When AuLuCs2Br6 in Fm-3m is calculated with HSE06 hybrid DFT, the computed smallest direct band-gap energy Eg,dir is 3.21 eV, the volumetric mass density is 5.22 g/cm3 and the decomposition energy (negative if stable) is 88 meV atom⁻¹.
We ran r2SCAN+U on AcScO3 in Pnma (no spin) and found that its computed smallest direct band-gap energy Eg,dir is 4.57 eV.
When orthorhombic strontium dihydride is calculated with HSE06 hybrid DFT, the computed smallest direct band-gap energy Eg,dir is 4.91 eV.
We ran r2SCAN meta-GGA on HgSb2O6 in P-31m and found that its computed smallest direct band-gap energy Eg,dir is 1.85 eV.
When tetragonal scheelite bismuth vanadium tetraoxide in I41/a is calculated with r2SCAN meta-GGA, the computed smallest direct band-gap energy Eg,dir is 2.49 eV.
When alpha-plumbous oxide in P4/nmm is calculated with HSE06 hybrid DFT, the computed smallest direct band-gap energy Eg,dir is 3.23 eV. Experimentally, it has a smallest direct gap of 2.84 eV (300 K, optical absorption).
We ran HSE06 hybrid DFT on MgSr2P2 in P21/c and found that its computed smallest direct band-gap energy Eg,dir is 2.23 eV.
When Ga2Be2Te5 in C2 is calculated with HSE06 hybrid DFT, the computed smallest direct band-gap energy Eg,dir is 2.45 eV.